DFT results

When the Mn2O8Te3 (111) surface (C2/c) is calculated with r²SCAN, the surface energy σ is 0.39 J/m^2.
When FO10Si3Y3 (P2_1/c) is calculated with HSE, the computed bandgap energy is 7.05 eV.
We ran G₀W₀@r²SCAN on CdGa2Se2 (R-3m) and found that its computed QP gap at the G0W0 level is 1.00 eV.
We ran r²SCAN on a neutral oxygen vacancy in FeIrO4 (I4_1md) (in the oxygen-rich limit) and found that its E_f is 2.48 eV.
We ran r²SCAN on high-temperature tetragonal La2NiO4 and found that its G-modulus is 77 GPa and its Young's modulus of elasticity is 200 GPa.
When Ni8Sn7Si(BO3)16 (R-3) is calculated with r²SCAN+U, the G-modulus is 94 GPa and the Young's modulus of elasticity is 239 GPa.
When AgMg2Pd (P4/mmm) is calculated with r²SCAN, the density is 6.46 g/cm³, the decomposition energy ΔEd (compound minus competing phases) is 0 meV atom⁻¹, the atomization energy per atom is 3.06 eV atom⁻¹ and the density of states at the Fermi level is 0.32 per eV per atom.
We ran r²SCAN on the CO2Sc3 (103) surface (Immm) and found that its surface energy σ is 1.34 J/m^2.
We ran r²SCAN on the O4SnZr (100) surface (Cmmm) and found that its semilocal electron affinity χ = E_vac − EC is 4.89 eV and its depth of the valence band maximum below the vacuum level in semilocal DFT is 7.72 eV.
We ran r²SCAN on the IrPS (100) surface (P2_13) and found that its surface energy σ is 1.67 J/m^2.
When the Ni3RuSc2 (10-10) surface (P6_3/mmc) is calculated with r²SCAN (remark: on (10−10), S next to Ni and Sc, H to Sc), the r2SCAN activation energy for dissociation of adsorbed H2S is 0.08 eV.
When As3Ca2Pt7Sc (I-4m2) is calculated with r²SCAN+rVV10, the G-modulus is 50 GPa and the Young's modulus of elasticity is 134 GPa.
When the B2 MnNi (110) surface (Pm-3m) is calculated with RPBE, the O adsorption energy (RPBE) is -0.461 eV.
We ran r²SCAN on Bi4O12Ti3 (Cc) and found that its energy of the self-trapped electron level below the conduction band edge is 0.72 eV, its self-trapping energy of the electron polaron is 0.23 eV and its self-trapping energy of a metal- or metalloid-centered electron polaron is 0.23 eV.
When K2O3S (P-3m1) is calculated with HSE, the ΔHf is -1.75 eV atom⁻¹. As measured, K2O3S (P-3m1) has a formation enthalpy of -267.7 kcal/mol (291 K).
When F72MoSe11 (P-3) is calculated with HSE, the computed band-gap energy (incl. SOC) is 5.96 eV.
We ran G0W0 with spin-orbit coupling on Be2GeP4Si (I-4) and found that its computed bandgap energy is 1.78 eV.
We ran r²SCAN on the (110) surface of rutile GeO2 (P42/mnm) and found that its depth of the valence band maximum below the vacuum level in semilocal DFT is 8.44 eV and its semilocal electron affinity χ = E_vac − EC is 5.93 eV.
We ran the study of a defect (r²SCAN, against HSE06's band edges) on substitutional silicon on the tellurium site in AlCuTe2 (I-42d) and found that its ΔEf of the defect at midgap under optimal growth conditions for its formation is 1.87 eV.
When As3Ga4P (P-43m) is calculated with HSE, the computed bandgap energy is 1.76 eV. When As3Ga4P (alloy, F-43m) is measured, the band gap is 1.72 eV (film, photoluminescence).
When sulvanite-type Cu3NbSe4 is calculated with r²SCAN, the ΔHf is -0.61 eV atom⁻¹.
We ran a search for surface states (r²SCAN) on BCu2InTe4 (I-4) (remark: may differ on a face or cut of like energy) and found that its computed extent of unoccupied surface states into the band gap is 0.26 eV, its computed band gap narrowing due to occupied surface states is 0.00 eV and its computed portion of the bandgap spanned by surface states is 0.26 eV.
We ran r²SCAN on the NNi2Ta4 (111) surface (Fd-3m) (NSP calculation) and found that its surface energy σ is 2.82 J/m^2.
We ran r²SCAN on the MgZr8 (201) surface (Cmcm) and found that its surface energy σ is 1.79 J/m^2.
We ran r²SCAN on MoCrAl2B2 (Amm2) and found that its ΔHf is -0.38 eV atom⁻¹.
We ran r²SCAN+rVV10 on Nd6OsTe2 (P-62m) (remark: 4f moments left out) and found that its magnetic moment is 0.00 Bohr magnetons per atom.
When Ag2ZnF4 (Pbam) is calculated with G₀W₀@r²SCAN (with r²SCAN's spin-orbit coupling added), the computed direct QP gap (G₀W₀+SOC) is 3.44 eV and the computed energy difference between the lowest direct and fundamental quasiparticle gaps (G₀W₀ including spin–orbit coupling) is 0.23 eV.
When the Na3O12SrTa4 (100) surface (Amm2) is calculated with r²SCAN, the surface energy σ is 1.20 J/m^2.
We ran r²SCAN on interstitial beryllium in CHf5N4 (R-3m) and found that its binding energy for single-Be insertion is -4.47 eV, its ΔV_rel(Be_i) is 7.7 Å3 and its net cell magnetic moment change ΔM for one added Be atom is 0.00 Bohr magnetons.
When the (100) surface of CsYMo2O8 (P2/c) is calculated with r²SCAN, the VBM depth below vacuum is 5.21 eV.
We ran r²SCAN on C15 TaV2 (Fd-3m) and found that its density is 10.50 g/cm³, its decomposition energy ΔEd (compound minus competing phases) is 15 meV atom⁻¹, its atomization energy per atom is 5.85 eV atom⁻¹ and its density of states at the Fermi level is 1.72 per eV per atom.
When MnTh6Tl2 (P-62m) is calculated with r²SCAN, the ΔHf is -0.08 eV atom⁻¹.